DFT results

When Mn3Sn2 (Pnma, orthorhombic) (-0.75% biaxial strain in the (001) plane) is calculated with HSE12, the theoretical VBM–CBM gap is 0.00 eV.
We ran M05-2X on CuBSSe (Cc, monoclinic) (at 12 GPa) and found that its theoretical VBM–CBM gap is 4.55 eV.
When CrB-type NbB (Cmcm) is calculated with OFR2, the theoretical VBM–CBM gap is 0.00 eV. In experiments on NbB (Cmcm), the band gap is 0 eV (a metal, no gap).
We ran HSE06 on zincblende SrO (remark: doubtful: two programs disagree under PBEsol) and found that its theoretical VBM–CBM gap is 3.87 eV. In the lab, SrO (Fm-3m) shows a band gap of 6.0 eV.
When Ca2ZrTiN4 (P4mm, tetragonal) is calculated with M05-2X, the theoretical VBM–CBM gap is 4.84 eV.
We ran rVV10 on MgZn2Cl6 (C2/m, monoclinic) (-2.25% biaxial strain in the (001) plane, other dimensions held) and found that its theoretical VBM–CBM gap is 3.98 eV.
When Pt4NiGa (Cmmm, orthorhombic) (no spin) is calculated with r²SCAN, the theoretical VBM–CBM gap is 0.00 eV.
We ran PBEsol on CrAl (P4/nmm, tetragonal) and found that its theoretical VBM–CBM gap is 0.00 eV.
We ran LDA on CIN (P4/nmm, tetragonal) and found that its theoretical VBM–CBM gap is 4.07 eV.
We ran LDA on ReB2 (P63/mmc) and found that its theoretical VBM–CBM gap is 0.00 eV.
We ran PBEsol+DMFT on RuNi3Cu4 (Cmm2) (+1.12% shear strain between [010] and [100]) and found that its theoretical VBM–CBM gap is 0.00 eV.
When Mn5In2Al (I4/mmm, tetragonal) is calculated with v2-sregTM, the theoretical VBM–CBM gap is 0.00 eV.
We ran PBEsol+DMFT on BaAg2CuF8 (I-4, tetragonal) (at 15 GPa) and found that its theoretical VBM–CBM gap is 0.00 eV.
When LaTa2Ge2 (I4/mmm) is calculated with LDA, the theoretical VBM–CBM gap is 0.00 eV.
When ZrS (P4/nmm) (+1% uniaxial strain along [100]) is calculated with HSE12s, the theoretical VBM–CBM gap is 0.00 eV. As measured, unstrained ZrS (NaCl type, Fm-3m) has a band gap of 0 eV (a metal, no gap).
We ran HSE06 on ordered BaSn0.75Ge2.25 (Cm, monoclinic) (-1.6% uniaxial strain along [001]) and found that its theoretical VBM–CBM gap is 0.00 eV.